Lu2Pb2O7 (space group Fd-3m), on the lattice of Lu2Ru2O7 by HSE06 hybrid DFT -> calculated Eg (direct) 2.975 eV, median optical excitation energy 9.938 eV
BaSrSeTe (space group R3m) by HSE06 hybrid DFT -> calculated Eg (direct) 2.997 eV
YTaN2O (space group Pmc2_1), at 10 GPa by DFT (PBEsol) -> calculated Eg (direct) 1.763 eV [experimental value: YTaN2O (alloy, Pnma) at ambient pressure: band gap 2.1 eV (diffuse reflectance)]
C14H10N4O4 (space group P-1), -2.4% uniaxial strain along [100] by DFT-LDA -> calculated Eg (direct) 2.305 eV
vacancy-ordered double perovskite Rb2SeBr6 (space group Fm-3m), -1.2% uniaxial strain along [111] by HSE06 hybrid DFT -> calculated Eg (direct) 2.869 eV, hole eff. mass (directional harmonic avg.) 1.827 m0, energy relative to the unstrained structure 0.320 meV atom⁻¹, tension-positive uniaxial stress -0.236 GPa
spinel zinc gallium oxide (space group Fd-3m), +1.5% biaxial strain in the (001) plane, other dimensions held by DFT (PBEsol) -> calculated Eg (direct) 2.457 eV
Ag7Zr6F31 (space group R-3), +1% uniaxial strain along [11-20] by GW (G0W0 from r²SCAN) -> calculated Eg (direct) 5.869 eV
C6H7NO3 (space group P2_1/m), at 3 GPa by HSE03 -> calculated Eg (direct) 3.923 eV
W2Mo2SSe7 (space group P3m1), +1.5% biaxial strain in the (0001) plane by GLLB-SC -> calculated Eg (direct) 0.626 eV
Na2SiS3 (space group C2/m) by HSE06 hybrid DFT -> calculated Eg (direct) 3.664 eV
zinc-blende cadmium(II) sulfide (space group F-43m), +1% uniaxial strain along [110] by HSE06 hybrid DFT -> calculated Eg (direct) 2.062 eV, hole eff. mass (directional harmonic avg.) 0.369 m0, energy relative to the unstrained structure 0.427 meV atom⁻¹, tension-positive uniaxial stress 0.527 GPa [experimental value: unstrained CdS (sphalerite, F-43m): band gap 2.42 eV (298 K); unstrained CdS (wurtzite, P63mc): hole mass 0.8 m_e]
C5H5I3Zr (space group P2_1/m), at 1.5 GPa by r²SCAN+D3(BJ)-ATM -> calculated Eg (direct) 2.553 eV